When ZnSnF6 (R-3) is measured, the volume is 13.55 Å³/atom (diffraction). Within GGA-PBEsol, ZnSnF6 (R-3) is found to have a V/N of 13.7 Å³/atom.
Within r²SCAN, TiNb2As (I-4) is found to have a V/N of 17.0 Å³/atom.
Within GGA-PBEsol, RbGeF2Cl (P21/m) is found to have a V/N of 23.2 Å³/atom.
CsMnInCl6 (P312) was studied in PET-OMat-S (machine-learned potential), where its V/N equals 33.7 Å³/atom.
RbMn2Cr3S8 (Cm) was studied in SevenNet-l3i5 (machine-learned potential), where its V/N equals 18.9 Å³/atom.
Within PET-OMat-S (machine-learned potential), InAlGa2As2Sb2 (Cm) is found to have a V/N of 28.3 Å³/atom.
SrPb3Cu2O6 (C2, monoclinic) was studied in r²SCAN, where its V/N equals 14.9 Å³/atom.
YAgO (P4/nmm, tetragonal) was studied in r²SCAN, where its V/N equals 18.4 Å³/atom.
Rb2GeClBr3 (Immm, orthorhombic) was studied in PET-OMat-S (machine-learned potential), where its V/N equals 36.7 Å³/atom.
L21 TaCo2Al was studied in EAM (force field), where its V/N equals 13.7 Å³/atom.
Within PET-OMat-S (machine-learned potential), SrCd2SbBi (Cm, monoclinic) is found to have a V/N of 32.6 Å³/atom.
Ti2Ni3 (C2/m, monoclinic) was studied in PET-OMat-S (machine-learned potential), where its V/N equals 12.8 Å³/atom.